Compound, Space group, System, Theory, Remark, Result, experimental value
ordered Sc0.4Ga0.6N, #156, no spin, DFT (r2SCAN), -, density ρ 5.36 g/cm³; E_coh per atom 5.25 eV atom⁻¹; electronic DOS g(EF) 0.117 per eV per atom, -
Dy2MgS4, C2/m, -, DFT (r2SCAN), -, E_form -2.16 eV atom⁻¹, -
Hf8Mo8Te35, #147, no spin, r²SCAN+rVV10, -, average volume per atom 29.4 Å³ per atom, -
SrCuS2O6, #4, -, DFT (r2SCAN), -, E_form -1.79 eV atom⁻¹, -
Fe3O4, #9, -, r²SCAN+U, -, average volume per atom 10.8 Å³ per atom, Fe3O4 (Fd-3m): volume = 10.56 Å³/atom (diffraction)
Nb4Fe5Sb4, #215, -, DFT (r2SCAN), -, incompressibility 160 GPa, -
Hf4Ir3Cu, #6, (11-2) slab, DFT (r2SCAN), -, surface energy 1.89 J/m2, -
ZnAlN, #160, no spin, DFT (r2SCAN), -, average volume per atom 12.4 Å³ per atom, -
Ba2Sm2MnFe3O11, P1, -, DFT (r2SCAN), 4f moments left out; the magnetic order is undecided, max. atomic moment 3.66 Bohr magnetons; net magnetization 0.19 T; E(lowest non-FM order) − E(FM) -220 meV per magnetic atom, -
HgSiI2F6, #2, -, DFT (r2SCAN), -, average volume per atom 18.4 Å³ per atom, -
Ba2MgSe4, #21, (010) slab, r²SCAN+rVV10, -, WF 3.84 eV, -
MnZrO3, R3c, -, hybrid DFT (HSE06), -, calculated smallest direct gap 4.56 eV, -
Mn3WO6, Ia-3, -, r²SCAN+U, -, shear modulus of elasticity 60 GPa; E-modulus 158 GPa, -
Sn5Si, #28, -, DFT (r2SCAN), -, calculated bandgap energy 0.00 eV, -
Zr8CoNi5Pd3Pb8, #160, (02-21) slab, DFT-PBEsol, -, surface energy 1.79 J/m2, -
MnO, Pa-3, -, r²SCAN+U, -, shear modulus of elasticity 37 GPa; E-modulus 101 GPa, "MnO (cubic, Fm-3m): Young's modulus = 173 GPa (293 K, polycrystal average from single-crystal data); MnO (rock salt, Fm-3m): shear modulus = 69 GPa (280 K, Hill average of single-crystal constants, pulse ultrasonics)"